First-principles data

Within HSE06, TlNdS2 (space group R-3m, No. 166) (carriers: electrons) (remark: without spin-orbit coupling) is found to have a HSE06 conduction-band effective mass in the light-mass direction of 0.59 m₀, a HSE06 electron effective mass along the heaviest direction of 4.43 m₀, an assured HSE06 electron DOS effective mass of 2.68 m₀, an electron complexity factor (HSE06) of 5.8, an assured Nv*K* for electrons (HSE06) of 5.8 and a minimum same-k energy spacing from the lowest conduction band to the next near the conduction band minimum in HSE06 of 0.29 eV. When Rb3NaMo2O8 (P-3m1) is measured, the optical gap is 4.84 eV (UV-vis-NIR diffuse reflectance edge). Rb3NaMo2O8 (space group P-3m1, No. 164) was studied in HSE06, where its calculated bandgap equals 6.11 eV. Within r2SCAN+rVV10, Rb2CuTaSe4 (space group Fddd, No. 70) is found to have a compression modulus of 22 GPa. NaYZnWO6 (space group P21, No. 4) was studied in r²SCAN, where its elastic shear modulus equals 59 GPa and its Young's modulus equals 155 GPa.